CrFe5Ni [No. 160] by DFT (r2SCAN) (remark: doubtful) => volume 11.9 Å³ per atom
YSeH [No. 187] by BEEF-vdW => volume 16.9 Å³ per atom
HfRhPb [Pnma], +0.75% uniaxial strain along [100] by DFT-PBEsol => volume 19.7 Å³ per atom
MgSn3Zn2O6 [Cmm2] by rev-vdW-DF2 => volume 18.1 Å³ per atom
ZrTaMo6 [Amm2] by DFT (r2SCAN) => volume 16.5 Å³ per atom
GeClBr [No. 12], at a pressure of 6 GPa by r2SCAN+rVV10 => volume 23.3 Å³ per atom
C18H10Cl2N2O4 [No. 14] by rVV10 => volume 10.1 Å³ per atom [expt.: volume 10.73 Å³/atom (300 K, diffraction)]
Hf5N4 [I4/m] by DFT (r2SCAN) => volume 12.7 Å³ per atom
CH7Ga3O [No. 2], at a pressure of 1.5 GPa by rVV10 => volume 12.7 Å³ per atom
Ru4Rh3Co [No. 6], +1.6% (001) biaxial strain by MACE-MPA-0 (machine-learned potential) => volume 13.9 Å³ per atom
C3H5N9 [P-1], at 4.5 GPa by r2SCAN+D3(BJ) => volume 8.1 Å³ per atom [expt.: C3H5N9 (P-1) at ambient pressure: volume 9.92 Å³/atom (150 K, diffraction)]
YAgAl [No. 12] by HSE12s => volume 21.8 Å³ per atom
Mn3P [No. 82], uniaxially strained by +0.8% along [001] by SevenNet-l3i5 (machine-learned potential) => volume 11.0 Å³ per atom [expt.: unstrained Mn3P (I-4): volume 12.13 Å³/atom (diffraction)]
C6H5BrN2 [No. 2], at a pressure of 4 GPa by HSE06+D3 => volume 10.0 Å³ per atom
C20H20S2 [No. 2], at a pressure of 1 GPa by r2SCAN+D3(BJ) => volume 8.6 Å³ per atom [expt.: C20H20S2 (P-1) at ambient pressure: volume 10.03 Å³/atom (300 K, diffraction)]
Ti3Pd3Si2Ge [P-6] by MACE-MPA-0 (machine-learned potential) => volume 15.1 Å³ per atom
CsScCdF6 [P312] by SevenNet-0 (machine-learned potential) => volume 21.2 Å³ per atom
C6H8N8O8 [C2/m], at 3 GPa by r2SCAN+D3(BJ) => volume 8.4 Å³ per atom [expt.: C6H8N8O8 (C2/m) at ambient pressure: volume 9.69 Å³/atom (294 K, diffraction)]
Mo5Ru3Ni2 [No. 8], at a pressure of 5 GPa by PET-OMat-S (machine-learned potential) => volume 13.9 Å³ per atom
TlInAl2Po4 [No. 124] by PET-MAD-S 1.6 (machine-learned potential) => volume 34.5 Å³ per atom
AuGe4BiSb4 [No. 3], at a pressure of 3 GPa by hybrid DFT (HSE06) => volume 23.5 Å³ per atom
GaAs [Cmcm] by GFN1-xTB (tight binding) (remark: doubtful) => volume 20.5 Å³ per atom [expt.: GaAs (F-43m): volume 22.59 Å³/atom (diffraction)]
Hf5Al3 [No. 140] by GAM => volume 19.7 Å³ per atom
P4Te3 [R-3m] by SevenNet-l3i5 (machine-learned potential) (remark: doubtful: it relaxed to a cell whose proportions differ from the given one's by over 8%) => volume 25.1 Å³ per atom
Ta2WS2Se4 [No. 156] by vdW-DF2 => volume 23.9 Å³ per atom
NbMoInC [No. 164] by r2SCAN+SOC => volume 15.2 Å³ per atom
ordered TiS1.25Te0.75 [No. 6] by rev-vdW-DF2 => volume 21.9 Å³ per atom
Cd4Hg2SeSTe4 [No. 21], +0.5% (001) biaxial strain by hybrid DFT (HSE06) => volume 32.6 Å³ per atom
CoRhPt4 [Cmmm] by TM => volume 14.3 Å³ per atom
Sr2LuInTe4 [No. 10], at a pressure of 3 GPa by DFT-PBEsol => volume 30.8 Å³ per atom
Fr3CuAg2P2 [No. 12] by hybrid DFT (HSE06) => volume 32.9 Å³ per atom
MgTiCl6 [No. 148] by hybrid DFT (HSE06) => volume 23.2 Å³ per atom